Calculated properties

Calculations on KFeCr2O8 in C2/m (+2% (001) biaxial strain) with SevenNet-l3i5 (machine-learned potential) yield a volume of 16.6 A^3/atom.
With MACE-MPA-0 (machine-learned potential), we obtain for MgCd2HgSe4 in Pmm2 (ε_[010] = -3%, uniaxial) a strain energy of 3.465 meV/atom and a uniaxial stress σ (positive in tension) of -1.256 GPa.
With LDA, we obtain for GeS in P63/mmc a density of states N(E) averaged over approximately E_F ± 0.2 eV of 0.138 states/eV per atom.
Calculations on CaMn2Se3 in P-3m1 with PBEsol (remark: not the ground state) yield a D_calc of 5.112 g/cm^3, a mean nearest-neighbor separation of 2.717 Å, a cell length a of 3.904 Å, a lattice constant c of 9.520 Å and a mean bond length between the Se site and its 6 nearest neighbours of 2.760 Å.
Calculations on AcI3 (actinium triiodide) in P63/m with PBEsol yield an orientationally averaged effective hole mass (harmonic average) of 0.673 m0.
Calculations on zinc-blende InSb in F-43m with HSE06 yield a calculated band gap of 0.18 eV. Experiment gives InSb (F-43m) a band gap of 0.17 eV (zincblende, 300 K).
Calculations on Mo2F5 in C2/c with LDA yield a volume of 11.7 A^3/atom.
With HSE06, we obtain for GeSc2SeTe3 in Imm2 a calculated band gap of 0.76 eV.
With PBE, we obtain for AgNO3 in R-3c (remark: without LO-TO splitting) a highest optical phonon frequency at Γ of 1278 cm⁻¹.
With MEAM (force field), we obtain for SiC (silicon carbide) in R-3m (ε_[11-20] = +0.8%, uniaxial) a wavenumber of the lowest-lying optical phonon at the Brillouin zone centre (negative if imaginary) of 326.3 cm⁻¹.
With GFN1-xTB (tight binding), we obtain for TiGeSi4N8 in I-4 an electron band mass of 4.06 m0.
Calculations on Sb2Se3 (antimony(III) selenide) in Pnma (+3% strain along [010], no Poisson relaxation) with PBE+D3 yield a strain energy of 5.595 meV/atom and a uniaxial stress σ (positive in tension) of 2.053 GPa.
Calculations on In2GaAsSb2 in Pmn21 (ε_[100] = +1.2%, uniaxial) with PET-OMat-S (machine-learned potential) yield a strain energy of 0.855 meV/atom and a uniaxial stress σ (positive in tension) of 0.708 GPa.
With PBE, we obtain for Heusler TiCo2Sn in Fm-3m (at 1.5 GPa) a volume of 14.0 A^3/atom. Experimentally, TiCo2Sn (Fm-3m) at ambient pressure has a volume of 13.91 Å³/atom (diffraction).
With SevenNet-0 (machine-learned potential), we obtain for Ga2AlAs3 in C222 a volume of 23.7 A^3/atom.
With PBE, we obtain for CrCuAl24 in C2/m a maximum atom-resolved spin moment of 0.000 Bohr magnetons.
With PBE, we obtain for cubic lead zirconium oxide a cell length a of 4.190 Å, a D_calc of 7.822 g/cm^3 and a mean nearest-neighbor separation of 2.268 Å. As measured, it has a = 4.16 Å (cubic perovskite, paraelectric, 523 K) and a density of 7.9826 g/cm³ (cubic perovskite, 520 K, X-ray density from lattice constant).
With RPBE, we obtain for TiC (titanium monocarbide) in P63mc a density of states N(E) averaged over approximately E_F ± 0.2 eV of 0.123 states/eV per atom.
With Stillinger-Weber (force field), we obtain for Zn3HgSe4 in Pm a bulk modulus of 64 GPa.
Calculations on InBr (indium(I) bromide) in Cmcm (ε_[100] = +2%, uniaxial) with LDA yield a wavenumber of the lowest-lying optical phonon at the Brillouin zone centre (negative if imaginary) of 22.55 cm⁻¹.
Calculations on NiCuIn4 in I422 with MACE-MPA-0 (machine-learned potential) yield a formation enthalpy of -0.06 eV atom⁻¹.
With MACE-MPA-0 (machine-learned potential), we obtain for Ca4AlGa3Si4H4 in P3m1 a G_VRH of 38.48 GPa, a VRH Young's modulus of 94.98 GPa, a c11 of 130.2 GPa, a c12 of 46.90 GPa, a c13 of 30.59 GPa and a c33 of 80.26 GPa.
Calculations on ScTaO4 (scandium tantalate) in Cmc21 with mBJ yield a calculated direct band gap of 4.616 eV.
Calculations on perovskite SrTaNO2 (+4.5% (100) biaxial strain) with r2SCAN yield a volume of 13.8 A^3/atom.